Calculated properties

In experiments on undoped AgAlSe2 (I-42d), the band gap is 2.55 eV. Sodium incorporated on the aluminum sublattice in chalcopyrite silver aluminum selenide (10% Na doping) was studied in HSE06, where its calculated largest Eg near the Fermi energy equals 2.090 eV and its calculated ε(lowest unoccupied) − ε(highest occupied) equals 0.000 eV.
Ba3NiGe2O8 in P-3m1 was studied in HISS, where its calculated largest Eg near the Fermi energy equals 6.281 eV, its calculated ε(lowest unoccupied) − ε(highest occupied) equals 6.281 eV and its maximum site-projected spin moment equals 1.810 μ_B.
Within r²SCAN+D3(BJ), a neutral nitrogen vacancy (site 1 of 3) in VS2N3Br2 in P-1 (32-atom simulation cell) is found to have a calculated largest Eg near the Fermi energy of 0.596 eV and a calculated ε(lowest unoccupied) − ε(highest occupied) of 0.596 eV.
Within HSEsol, an atomically thin sheet of Hf2SnS5Se is found to have a calculated largest Eg near the Fermi energy of 1.570 eV and a calculated ε(lowest unoccupied) − ε(highest occupied) of 1.570 eV.
K16BC15 in P2 was studied in HSE12, where its calculated largest Eg near the Fermi energy equals 2.451 eV, its calculated ε(lowest unoccupied) − ε(highest occupied) equals 2.451 eV and its maximum site-projected spin moment equals 0.165 μ_B.
Within r²SCANh, RbAu3Si in R3 (remark: doubtful) is found to have a calculated largest Eg near the Fermi energy of 0.438 eV and a calculated ε(lowest unoccupied) − ε(highest occupied) of 0.438 eV.
In experiments on NiO (R-3m), the band gap is 4.0 eV (powder, O K-edge x-ray emission and absorption). nickel oxide in R-3m was studied in PBEsol, where its calculated largest Eg near the Fermi energy equals 0.725 eV and its calculated ε(lowest unoccupied) − ε(highest occupied) equals 0.725 eV.
Within PBE0-1/3, Mg2InCr3S8 in R-3m (remark: not the ground state) is found to have a calculated largest Eg near the Fermi energy of 3.645 eV, a calculated ε(lowest unoccupied) − ε(highest occupied) of 3.645 eV and a maximum site-projected spin moment of 3.012 μ_B.
Within r²SCAN+rVV10, HfSnPt2Se8 in P2/m is found to have a calculated largest Eg near the Fermi energy of 0.471 eV and a calculated ε(lowest unoccupied) − ε(highest occupied) of 0.471 eV.
La4MnOSe6 in P63mc was studied in MN15, where its calculated largest Eg near the Fermi energy equals 4.030 eV, its calculated ε(lowest unoccupied) − ε(highest occupied) equals 4.030 eV and its maximum site-projected spin moment equals 4.468 μ_B.
Within HSE06, a neutral chlorine-on-copper antisite (4-fold site) in rubidium copper trichloride in I4/mmm (30-atom simulation cell) is found to have a calculated largest Eg near the Fermi energy of 1.558 eV, a total spin magnetic moment of the cell of 0.000 μ_B and a maximum site-projected spin moment of 0.602 μ_B.
Rhenium incorporated on the niobium sublattice in orthorhombic potassium niobate (site fraction 1/6) was studied in HSE06, where its calculated largest Eg near the Fermi energy equals 2.064 eV and its calculated ε(lowest unoccupied) − ε(highest occupied) equals 0.000 eV.
Measurements on TeO2 (P41212) find a band gap of 3.58 eV (powder, 295 K, diffuse reflectance). Within HSE06, tellurium dioxide in P212121 is found to have a calculated largest Eg near the Fermi energy of 4.236 eV and a calculated ε(lowest unoccupied) − ε(highest occupied) of 4.236 eV.
Experiment gives Cu2HgGeS4 (Pmn21) a band gap of 1.6 eV (high-temperature orthorhombic). Within HSE06, wurtzstannite Cu2HgGeS4 is found to have a calculated largest Eg near the Fermi energy of 1.192 eV and a calculated ε(lowest unoccupied) − ε(highest occupied) of 1.192 eV.
ordered Cd0.75Zn0.25Se0.5Te0.5 in Amm2 was studied in HSE06, where its calculated largest Eg near the Fermi energy equals 1.316 eV and its calculated ε(lowest unoccupied) − ε(highest occupied) equals 1.316 eV.
BaSr2CrF8 in P-1 was studied in r2SCAN, where its calculated largest Eg near the Fermi energy equals 2.706 eV and its calculated ε(lowest unoccupied) − ε(highest occupied) equals 2.706 eV.
Within optB86b-vdW, a neutral lithium-on-mercury antisite in Li2HgBr4 in I-42m (35-atom simulation cell) is found to have a calculated largest Eg near the Fermi energy of 2.480 eV and a calculated ε(lowest unoccupied) − ε(highest occupied) of 0.000 eV.
Experimentally, undoped GaSe (R3m) has a band gap of 2.0 eV. Within HSE06+D3(BJ), ruthenium incorporated on the gallium sublattice (site 2 of 2) in 3R-gallium selenide (site fraction 1/14) (remark: doubtful) is found to have a calculated largest Eg near the Fermi energy of 0.774 eV.
Within r²SCANh, BeAg2SiSe4 in I-4 is found to have a calculated largest Eg near the Fermi energy of 2.561 eV and a calculated ε(lowest unoccupied) − ε(highest occupied) of 2.561 eV.
In the lab, undoped Cu3V2O8 (P-1) shows a band gap of 2.18 eV (powder, diffuse reflectance). Fe substituting for V in alpha-Cu3V2O8 in P-1 (1 in 4) was studied in r²SCAN+rVV10, where its calculated largest Eg near the Fermi energy equals 0.441 eV and its calculated ε(lowest unoccupied) − ε(highest occupied) equals 0.441 eV.
ZnN6 in C2 was studied in PBEsol, where its calculated largest Eg near the Fermi energy equals 3.496 eV and its calculated ε(lowest unoccupied) − ε(highest occupied) equals 3.496 eV.
Within HSE06, magnesium incorporated on the bismuth sublattice (site 1 of 2) in Ge2Bi2Te5 in R3m (12.5% Mg doping) is found to have a calculated largest Eg near the Fermi energy of 0.606 eV and a calculated ε(lowest unoccupied) − ε(highest occupied) of 0.000 eV.
When undoped CdGeAs2 (I-42d) is measured, the band gap is 0.53 eV. Li substituting for Ge in chalcopyrite CdGeAs2 in I-42d (10% Li) was studied in HSE06, where its calculated largest Eg near the Fermi energy equals 0.545 eV and its calculated ε(lowest unoccupied) − ε(highest occupied) equals 0.000 eV.
Within HSEsol, bismuth incorporated on the titanium sublattice in MgLu2TiO6 in P21/c (site fraction 1/4) is found to have a calculated largest Eg near the Fermi energy of 2.505 eV, a calculated ε(lowest unoccupied) − ε(highest occupied) of 1.210 eV, a total spin magnetic moment of the cell of 1 μ_B and a maximum site-projected spin moment of 0.187 μ_B.
Arsenic incorporated on the phosphorus sublattice in diphosphorus trisulfide in Pmn21 (site fraction 1/16) was studied in HSE06+D3, where its calculated largest Eg near the Fermi energy equals 3.322 eV and its calculated ε(lowest unoccupied) − ε(highest occupied) equals 3.322 eV.
Within HISS+SOC, a neutral sulfur-on-tin antisite in Pb3SnSSe3 in Amm2 (32-atom simulation cell) is found to have a calculated largest Eg near the Fermi energy of 0.249 eV and a calculated ε(lowest unoccupied) − ε(highest occupied) of 0.249 eV.
A neutral oxygen vacancy (next to 1 Ca, 3 O and 3 Rh) in Ca2Rh3AgO8 in R3m (56-atom simulation cell) was studied in HSE06, where its calculated largest Eg near the Fermi energy equals 1.165 eV and its calculated ε(lowest unoccupied) − ε(highest occupied) equals 0.481 eV.
Within HSE06+D3(BJ), a neutral titanium-on-platinum antisite in TiPtS3Se in Cm (36-atom simulation cell) is found to have a calculated largest Eg near the Fermi energy of 1.084 eV and a calculated ε(lowest unoccupied) − ε(highest occupied) of 1.084 eV.
A neutral native mercury interstitial in Ag2HgBr2I2 in P2 (28-atom simulation cell) was studied in GW (G0W0 from HSE06) (remark: doubtful), where its calculated largest Eg near the Fermi energy equals 2.132 eV.
A neutral manganese-on-chlorine antisite in a sheet of CaMnCl6 (32-atom simulation cell) was studied in PBEsol (remark: doubtful: a label or description may not fit the structure that was computed), where its calculated largest Eg near the Fermi energy equals 0.510 eV and its calculated ε(lowest unoccupied) − ε(highest occupied) equals 0.102 eV.
Ba2NiTe4O10Cl2 in P-1 was studied in PBEsol, where its calculated largest Eg near the Fermi energy equals 1.050 eV and its calculated ε(lowest unoccupied) − ε(highest occupied) equals 1.050 eV.
ordered Mg0.25Cd0.625Zn0.125S in Cm was studied in HSE06, where its calculated largest Eg near the Fermi energy equals 2.733 eV and its calculated ε(lowest unoccupied) − ε(highest occupied) equals 2.733 eV.